Compound & Space group & Case & Theory & Calculated E$_{g}$ [eV] & experiment \\
\hline
CsRbNiO$_{2}$ & Cmcm & - & r2SCAN+rVV10 & 1.9 & - \\
BaTiO$_{3}$ & R-3 & - & DFT (LDA) & 3.5 & BaTiO3 (tetragonal, P4mm): band gap = 3.3 eV \\
TiZrVSe6 & R3 & - & DFT-HSE06 & 0.0 & - \\
Rh$_{5}$Zn & P4/mmm & - & PBEsol+DMFT & 0.0 & - \\
Cd3Zn2Se2Te3 & Imm2 & +2% biaxial strain in the (010) plane, other dimensions held & r2SCAN+D3(BJ)-ATM+SOC & 0.7 & - \\
AlB$_{5}$N$_{6}$ & P3m1 & pressure: 5 GPa & DFT-HSE06 & 4.8 & - \\
LiMgPdSn & F-43m & - & DFT (LDA) & 0.0 & - \\
Ga$_{2}$AlPAs$_{2}$ & P3m1 & under biaxial strain of +1.5% in the (0001) plane & DFT-PBEsol & 0.9 & - \\
Al3PAsSb & C222 & -1% uniaxial strain along [010] & r2SCAN+rVV10 & 1.2 & - \\
CdAs$_{2}$ & I4$_{1}$22 & -4.5% (110) biaxial strain, out-of-plane dimension fixed & DFT-HSE06 & 1.2 & unstrained CdAs2 (I4122): band gap = 1.0 eV (298 K) \\
2H-NbSe$_{2}$ & P6$_{3}$/mmc & under biaxial strain of +3% in the (0001) plane & r2SCAN+rVV10 & 0.0 & unstrained NbSe2 (2H, P63/mmc): band gap = 0 eV (a metal, no gap) \\
CO$_{2}$ & C2 & - & r2SCAN+D3(BJ) & 8.5 & - \\
LiInO$_{2}$ & P3m1 & in the unit cell of LiTlO$_{2}$ & WC & 1.9 & unstrained LiInO2 (tetragonal, I41/amd): band gap = 4.0 eV (powder, UV-vis diffuse reflectance) \\
Au2ZnGeTe4 & I-4 & - & LAK & 0.0 & - \\
SrSn$_{2}$Te$_{3}$ & C2/m & - & DFT-HSE06 & 1.0 & - \\
Au$_{2}$InSn & Pm & - & DFT (LDA) & 0.0 & - \\